DFT results

According to HSE06, S₃Zr [P2₁/m] has a calculated Eg (direct) of 2.06 eV and a calculated electronic band gap Eg with SOC included of 1.92 eV. Measurements on it find a smallest direct gap of 2.57 eV (ZrSe3 type, single crystal, E perpendicular to b, optical absorption) and an optical gap of 2.2 eV (ZrSe3 type, optical absorption).

According to HSE06, BiLaOTe₂ [P4/nmm] has a calculated Eg (direct) of 0.96 eV and a calculated electronic band gap Eg with SOC included of 0.37 eV.

At the HSE06 level, GePtTe [P2₁3] shows a calculated Eg (direct) of 0.89 eV and a calculated electronic band gap Eg with SOC included of 0.54 eV.

According to HSE06, ordered In₁.₇₅Ga₀.₂₅O₃ [C2/c] has a calculated Eg (direct) of 2.72 eV, a calculated density of 7.01 g/cc and an E_compound − E_competing phases of 22 meV atom⁻¹.

According to HSE06, HgNa₂SiTe₄ [C2] has a calculated Eg (direct) of 2.12 eV and a calculated electronic band gap Eg with SOC included of 1.92 eV.

According to r2SCAN, IrLa₂O₆Zn [P2₁/c] has a calculated Eg (direct) of 0.23 eV.

According to HSE06, shortite C₃Ca₂Na₂O₉ has a calculated Eg (direct) of 6.66 eV. Measurements on it find an optical gap of 6.05 eV (powder, UV cutoff edge in diffuse reflectance).

According to HSE06, Ag₃CuS₂ [I4₁/a] has a calculated Eg (direct) of 1.95 eV and a calculated electronic band gap Eg with SOC included of 1.93 eV. As measured, Ag3CuS2 (jalpaite, I41/amd) has a band gap of 1.05 eV (298 K, direct) and an optical gap of 1.05 eV (optical reflectance).

At the HSE06 level, CdGaSbTe [R3m] shows a calculated Eg (direct) of 0.59 eV, a calculated electronic band gap Eg with SOC included of 0.32 eV, a calculated density of 5.61 g/cc and an E_compound − E_competing phases of 45 meV atom⁻¹.

According to r²SCANh, CdHg₂Se₃ [Cc] has a calculated Eg (direct) of 0.37 eV, a calculated density of 7.14 g/cc and an E_compound − E_competing phases of 4 meV atom⁻¹.

According to HSE06, B₂Ba₂CdO₆ [C2/m] has a calculated Eg (direct) of 4.99 eV, a calculated electronic band gap Eg with SOC included of 4.99 eV, a calculated density of 5.55 g/cc and an E_compound − E_competing phases of -16 meV atom⁻¹.

At the HSE06 level, As₂AuK₅ [P6₃/mmc] shows a calculated Eg (direct) of 1.10 eV and a calculated electronic band gap Eg with SOC included of 1.00 eV.

According to HSE06, MgO₇S₂ [P2₁2₁2₁] has a calculated Eg (direct) of 7.69 eV.

According to HSE06, rock-salt MnO [Fm-3m] has a calculated Eg (direct) of 3.61 eV, a calculated density of 5.43 g/cc and an E_compound − E_competing phases of 28 meV atom⁻¹. When it is measured, the density is 5.36 g/cm³ (manganosite, specific gravity of mineral).

At the HSE06 level, K2ZnGeO4 [Pca21] shows a calculated Eg (direct) of 4.86 eV and a calculated electronic band gap Eg with SOC included of 4.82 eV.

According to HSE06, Ag₂GeHgSe₄ [I-42m] has a calculated Eg (direct) of 0.49 eV.

At the HSE06 level, AsCdInS [R3m] shows a calculated Eg (direct) of 0.92 eV and a calculated electronic band gap Eg with SOC included of 0.79 eV.

At the HSE06 level, MoSeS [P-3m1] shows a calculated Eg (direct) of 2.04 eV and a calculated electronic band gap Eg with SOC included of 1.23 eV. Experimentally, MoSeS (P3m1) has a band gap of 1.96 eV (film, 1 layer, 13 K, scanning tunnelling spectroscopy).

At the HSE06 level, Ba₃OSb₂ [Pbam] shows a calculated Eg (direct) of 1.04 eV.

According to HSEsol, ordered Hg₀.₇₅Cd₀.₂₅Te [P-43m] has a calculated Eg (direct) of 0.29 eV and a calculated density of 7.48 g/cc.

At the HSE06 level, CaO₅Zn₄ [P3m1] shows a calculated Eg (direct) of 2.03 eV.

At the HSE06 level, HOSm [F-43m] (remark: 4f levels left out) shows a calculated Eg (direct) of 5.07 eV.

At the HSE06 level, columbite-type CdNb₂O₆ shows a calculated Eg (direct) of 5.20 eV.

According to HSE06, Se₃SiTl₂ [P-1] has a calculated Eg (direct) of 2.20 eV and a calculated electronic band gap Eg with SOC included of 1.96 eV. As measured, Se3SiTl2 (phase not stated) has a band gap of 2.1 eV.

According to HSE06, GaAlAsP [R3m] has a calculated Eg (direct) of 2.17 eV, a calculated electronic band gap Eg with SOC included of 1.83 eV and an E_compound − E_competing phases of 18 meV atom⁻¹.

According to r²SCAN+U, NaMnO2 [Pmmn] has a calculated Eg (direct) of 2.09 eV.

At the r2SCAN level, Sr2LaBiO6 [P21/c] shows a calculated Eg (direct) of 2.79 eV.

At the r²SCANh level, Cd5ZnO6 [C2/m] shows a calculated Eg (direct) of 0.99 eV, a calculated density of 8.09 g/cc and an E_compound − E_competing phases of 44 meV atom⁻¹.

At the HSE06 level, AuO₆Sm₃ [P-1] (remark: 4f levels left out) shows a calculated Eg (direct) of 3.49 eV and a calculated electronic band gap Eg with SOC included of 3.45 eV.

At the HSE06 level, BaPbTi2O6 [Amm2] shows a calculated Eg (direct) of 3.16 eV and a calculated electronic band gap Eg with SOC included of 3.14 eV.

At the HSE06 level, akimotoite (MgO₃Si) shows a calculated Eg (direct) of 8.30 eV, a calculated density of 3.82 g/cc and an E_compound − E_competing phases of 108 meV atom⁻¹. As measured, it has a density of 3.81 g/cm³ (ilmenite type, from unit cell). As measured, MgO3Si (enstatite, Pbca) has a band gap of 8.8 eV (300 K, normal-incidence specular reflectance).

According to HSE06, Lu₆O₁₂W [R-3] has a calculated Eg (direct) of 4.59 eV, a calculated density of 9.68 g/cc and an E_compound − E_competing phases of -8 meV atom⁻¹.